DFT results

| Formula | Symmetry | Case | Method | Remark | Calculated minimum direct band gap [eV] | experiment |
|---|---|---|---|---|---|---|
| LiBa2AgAs2 | P-6m2 | lattice parameters set to LiBa2AgP2 values | PBE0-1/3 | - | 2.244 | - |
| In2Al2P3As | P-4m2 | - | DFT (PBEsol) | - | 1.078 | - |
| As2S3 | Pnma | - | rev-vdW-DF2 | - | 1.157 | As2S3 (phase not stated): smallest direct gap 2.8 eV (single crystal, absorption) |
| Be2Sn2PAs3 | C2 | - | DFT (r2SCAN) | - | 1.212 | - |
| BSi2P | I-42d | at 4 gigapascals | hybrid DFT (HSE06) | - | 0.968 | - |
| TiNBr | R-3m | -1% [11-20] uniaxial strain | r2SCAN+D3(BJ) | - | 1.450 | - |
| CsRbMg3SiAs4 | P2 | strained +4.5% in shear between [010] and [100] | DFT (PBEsol) | - | 1.112 | - |
| α-PbBiVO5 | - | - | M06-SX | - | 4.561 | - |
| Ga3AlN4 | P-43m | -0.8% uniaxial strain along [001] | hybrid DFT (HSE06) | - | 3.627 | Ga3AlN4 (alloy, P63mc): band gap 3.95 eV (film, 106 nm, 300 K, spectroscopic ellipsometry) |
| BaSrGe | F-43m | lattice parameters set to BaSrSi values | HSE12 | - | 0.707 | - |
| BaYAgS2Se | Cmcm | - | hybrid DFT (HSE06) | - | 2.508 | - |
| InAlPSb | R3m | - | hybrid DFT (HSE06) | - | 0.340 | - |
| BiSb3S4Te2 | Cm | - | HISS | - | 1.062 | - |
| MgHgS2 | P3m1 | - | DD-RSH-CAM | - | 2.040 | - |
| Si4Ge3Sn | Cm | (001) biaxial strain, ε = -1% | hybrid DFT (HSE06) | doubtful | 0.892 | - |
| Al5N2P2As | Imm2 | - | hybrid DFT (HSE06) | - | 2.436 | - |